1. HLuO2 [P21/m], with the lattice vectors of DyHO2: r²SCAN theoretical bandgap energy 4.23 eV
2. C7Si9 [R3m], at 2 GPa: rev-vdW-DF2 theoretical bandgap energy 0.00 eV
3. Ag2CuIn2Ni [P3m1], (0001) biaxial strain, ε = -3%: OFR2 theoretical bandgap energy 0.00 eV
4. Ta2TiW5 [Pm]: HSE06 theoretical bandgap energy 0.00 eV
5. Cd2MgN4W [I-42m]: MS-B86bl theoretical bandgap energy 1.38 eV
6. AgAl6CoRu2 [Amm2], at 20 GPa: r²SCAN theoretical bandgap energy 0.00 eV
7. Ag2O6SnW [R3]: M06-HF theoretical bandgap energy 9.89 eV
8. Pd3Sc [Pm-3m], unit cell dimensions taken from CmPd3: r2SCAN+SOC theoretical bandgap energy 0.00 eV
9. Co3O8P2 [P-1]: PBEsol+SOC (remark: doubtful: the gap is so narrow that the bands may be crossed or inverted) theoretical bandgap energy 0.09 eV
10. BCuHgSe4Zn [I-4]: HSE06 theoretical bandgap energy 1.32 eV
11. InNbO4 [P2/c], +1% uniaxial strain along [010]: HSE06 theoretical bandgap energy 4.80 eV
12. Cs3Na3Sb2 [P3m1], on the lattice of Cs3Na3Bi2: PBE0 theoretical bandgap energy 1.17 eV
13. K2TeI6 [I4/m]: LDA theoretical bandgap energy 1.65 eV [observed: K2TeI6 (P21/c): optical gap 1.38 eV (optical)]
14. 1T-S2Ta: r2SCAN+D3(BJ) theoretical bandgap energy 0.00 eV
15. AlAs2Ga4Sb3 [Imm2], (100) biaxial strain, ε = +2%: HSE06 theoretical bandgap energy 0.54 eV
16. Ag2AlBaTe4 [I-42m], with the lattice vectors of BaAg2AlSe4: HSE06 theoretical bandgap energy 0.00 eV